Computed values

| crystal | space group | case | theory | remark | result | lab value |
|---|---|---|---|---|---|---|
| orthorhombic lead monoxide | - | +4.5% shear strain between [001] and [100] | PBE+D3(BJ) | - | strain energy per atom 0.957 meV/atom; shear stress 0.354 GPa | - |
| Cs2PbSnI6 | P4/m | -2.4% biaxial strain in the (001) plane | DFT-PBE | - | electron effective mass 0.13 m0 | - |
| TiAgAl2 | P4/mmm | at 3 GPa | DFT-PBE | without LO-TO splitting | highest phonon wavenumber at q = 0 (without LO–TO splitting) 337 1/cm | - |
| NbMo | Cmmm | - | PET-OMat-S (machine-learned potential) | - | average volume per atom 16.9 Å³ per atom | - |
| Ag3AsSe3 | R3c | +2.25% biaxial strain in the (0001) plane, other dimensions held | mBJ | - | harmonic average of the effective mass of holes over crystal directions 0.437 m0 | - |
| 1T-hafnium diselenide | P-3m1 | -1.5% biaxial strain in the (0001) plane | r2SCAN0 | - | calculated lowest direct band-gap energy E_dir 2.907 eV | unstrained HfSe2 (1T, P-3m1): smallest direct gap 2.02 eV (reflectivity) |
| CsGaF4 | I-4m2 | - | DFT-PBEsol | doubtful | unit-cell parameter a 7.734 Å; c 3.948 Å; average distance from each atom to its closest neighbor 1.997 Å | - |
| SnGeSeTe | P4mm | -1.5% uniaxial strain along [100] | SevenNet-l3i5 (machine-learned potential) | - | strain energy per atom 0.416 meV/atom; uniaxial stress σ (positive in tension) -0.309 GPa | - |